{"compound": "ZrN", "space_group": "P6₃/mmc", "method": "r²SCAN", "V/N [Å3/atom]": 12.1, "experiment": "ZrN (Fm-3m): volume 11.99 Å³/atom (diffraction)"}
{"compound": "nickeline (NiAs)", "space_group": "P6₃/mmc", "system": "at 2.5 GPa", "method": "PET-MAD-S 1.6 (machine-learned potential)", "V/N [Å3/atom]": 13.8, "experiment": "NiAs (P63/mmc) at ambient pressure: volume 14.07 Å³/atom (diffraction)"}
{"compound": "cubic CrN", "method": "PW91", "remark": "not the ground state", "V/N [Å3/atom]": 9.1, "experiment": "volume 8.92 Å³/atom (diffraction)"}
{"compound": "NbOCl3", "space_group": "P42/mnm", "method": "r2SCAN+D3(BJ)", "V/N [Å3/atom]": 22.6, "experiment": "volume 23.40 Å³/atom (diffraction)"}
{"compound": "PbCaHf₂O₆", "space_group": "P4/mmm", "method": "r²SCAN", "V/N [Å3/atom]": 13.9}
{"compound": "CdI2-type MgI₂", "method": "DFT-LDA", "V/N [Å3/atom]": 31.5, "experiment": "volume 34.18 Å³/atom (150 K, diffraction)"}
{"compound": "PbZnSnS₄", "space_group": "R3m", "method": "PBE+D3(BJ)", "V/N [Å3/atom]": 25.2}
{"compound": "GaP", "method": "PET-OMat-S (machine-learned potential)", "V/N [Å3/atom]": 20.9, "experiment": "volume 20.24 Å³/atom (diffraction)"}
{"compound": "ceria (CeO2)", "space_group": "Fm-3m", "system": "+2% uniaxial strain along [110]", "method": "PBE+D3(BJ)", "V/N [Å3/atom]": 13.5, "experiment": "unstrained CeO2 (Fm-3m): volume 13.19 Å³/atom (295 K, diffraction)"}
{"compound": "Pt₄TiSi₃", "space_group": "Pm", "system": "-0.8% biaxial strain in the (010) plane", "method": "GGA-PBEsol", "V/N [Å3/atom]": 15.3}
{"compound": "ZnS", "space_group": "P3m1", "method": "DFT-LDA", "V/N [Å3/atom]": 18.7, "experiment": "ZnS (16-layer polytype, P63mc): volume 19.78 Å³/atom (diffraction)"}
{"compound": "ordered In₀.₆Ga₀.₄As", "space_group": "I4̄m2", "system": "-0.5% biaxial strain in the (100) plane", "method": "GGA-PBE", "V/N [Å3/atom]": 27.0}
{"compound": "L12 TaCo₃", "space_group": "Pm3̄m", "method": "AM05", "V/N [Å3/atom]": 11.5, "experiment": "volume 12.36 Å³/atom (diffraction)"}
{"compound": "Pt₃Pd₅Si₈", "space_group": "Cm", "method": "GGA-PBE", "V/N [Å3/atom]": 15.2}
{"compound": "In₂AlAs₃", "space_group": "Imm2", "method": "r²SCAN", "V/N [Å3/atom]": 26.4}
{"compound": "TiO₂-II", "method": "PET-OMat-S (machine-learned potential)", "V/N [Å3/atom]": 10.5, "experiment": "TiO2 (P42/mnm): volume 10.39 Å³/atom (diffraction)"}
{"compound": "CuAlO2", "space_group": "P4mm", "method": "GGA-PBE", "V/N [Å3/atom]": 11.0, "experiment": "CuAlO2 (R-3m): volume 10.04 Å³/atom (diffraction)"}
{"compound": "In₃GaP₂As₂", "space_group": "P3m1", "method": "GGA-PBE", "V/N [Å3/atom]": 27.1}
{"compound": "Pb₂CrReO₆", "space_group": "Fm3̄m", "method": "SevenNet-l3i5 (machine-learned potential)", "V/N [Å3/atom]": 12.7}
{"compound": "TaWN₂", "space_group": "P3m1", "system": "+1% uniaxial strain along [0001]", "method": "GGA-PBE", "V/N [Å3/atom]": 12.6}
{"compound": "FeAu7", "space_group": "I4/mmm", "system": "-2% uniaxial strain along [110]", "method": "GGA-PBEsol", "V/N [Å3/atom]": 16.5}
{"compound": "GeZr₄O₁₀", "space_group": "I4/mmm", "system": "at 4 GPa", "method": "r2SCAN+rVV10", "V/N [Å3/atom]": 10.4}
{"compound": "cubic LaAlO3", "space_group": "Pm-3m", "system": "-2% biaxial strain in the (001) plane", "method": "optB86b-vdW", "V/N [Å3/atom]": 10.6, "experiment": "unstrained LaAlO3 (Pm-3m): volume 11.08 Å³/atom (diffraction)"}
{"compound": "gamma-InSe", "space_group": "R3m", "method": "PBE+D3(BJ)", "V/N [Å3/atom]": 29.3}